YAG (yttrium aluminum garnet) (Ia-3d); B3LYP; static permittivity 11.6; vs experiment: static permittivity = 10.6 (garnet, single crystal, microwave frequency)
KSb5S8 (Pc); r2SCAN0; energy of formation -0.48 eV/atom
barite (barium sulfate); r2SCAN; isotropic shear modulus 20.2 GPa; isotropic Young's modulus 54.3 GPa; isotropic Poisson's ratio 0.346; elastic constant C11 97.1 GPa; elastic constant C12 51.8 GPa; elastic constant C13 35.1 GPa; vs experiment: shear modulus = 22.8 GPa (295 K, Voigt-Reuss-Hill average of measured elastic constants), Young's modulus = 57.8 GPa (barite, polycrystal, natural massive barite), Poisson's ratio = 0.32 (barite, isotropic polycrystal average)
hexagonal Pd2Ge (P-62m); PBE0; net moment 0.00 μB/atom
barium metal (Ba) (Im-3m); r2SCAN; Debye temperature 103 K; vs experiment: Debye temperature = 111 K (calorimetric, low-temperature limit)
calcite-type ferric borate (R-3c); HSE06+D3 (remark: D3 may have made this false); calculated band gap 3.71 eV
Heusler SnMnCo2; BLYP; energy of formation 0.04 eV/atom; vs experiment: formation enthalpy = -0.1617 eV/atom (powder, 298 K, high-temperature direct synthesis calorimetry)
sodium lutetium sulfide (NaLuS2) (R-3m); optB86b-vdW; lattice constant a 3.873 Å; lattice constant c 19.765 Å; vs experiment: a = 3.891 Å (X-ray diffraction)
KLuW2O8 (C2/c); r2SCAN; volume 12.8 Å³/atom; vs experiment: volume = 12.85 Å³/atom (293 K, diffraction)
α-ThSi2-type lanthanum disilicide; optB88-vdW; volume 22.0 Å³/atom
niobium iron antimonide (NbFeSb) (F-43m); PBE; net moment 0.00 μB/atom
alpha-lithium nitride, on the r2SCAN structure; G0W0 from r2SCAN; calculated least direct gap 2.51 eV
ilmenite-type manganese(II) titanate; vdW-DF-cx; calculated band gap 1.23 eV
Heusler-type trimanganese silicide; MACE-MPA-0 (a learned potential that was trained on PBE), at its own relaxed structure and not DFT's; energy of formation -0.27 eV/atom; vs experiment: formation enthalpy = -137 kJ/mol (298 K)
tetragonal CsO2 (I4/mmm); r2SCAN+D3; volume 23.6 Å³/atom; vs experiment: volume = 24.55 Å³/atom (diffraction)
B1 strontia; r2SCAN+rVV10; energy of formation -3.04 eV/atom; vs experiment: formation enthalpy = -141.2 kcal/mol
titanium dibromide (TiBr2) (P-3m1); AM05 (remark: it relaxed far from the starting structure); energy of formation -1.05 eV/atom; vs experiment: formation enthalpy = -402 kJ/mol (298 K)
Ga3Co (P42/mnm); r2SCAN+D3; volume 15.0 Å³/atom; vs experiment: volume = 15.60 Å³/atom (diffraction)
Pb4V2O4(Se2O5)(SeO3)4 (Fdd2), on the r2SCAN structure; PBE0; calculated band gap 4.33 eV
Cs3Sb2I9 (P-3m1); SCAN; lattice constant a 8.484 Å; lattice constant c 10.456 Å; vs experiment: a = 8.407, c = 10.399 Å (layered polymorph, 300 K, powder XRD)
magnesium silicide (Mg2Si) (Fm-3m); HSE06+D3; elastic constant C33 137 GPa; elastic constant C44 55.3 GPa; elastic constant C66 55.3 GPa; vs experiment: C44 = 46.4 GPa (sound velocities)
FeB-type titanium monosilicide; r2SCAN; volume 14.8 Å³/atom
BaSn2S5 (Pccn); revPBE+D3; lattice constant a 6.661 Å; lattice constant b 10.615 Å; lattice constant c 11.111 Å; vs experiment: a = 6.674, b = 10.607, c = 11.394 Å (293 K, diffraction, on the paper's own axes)
barium manganite (BaMnO3) (P63mc); r2SCANh; calculated least direct gap 3.68 eV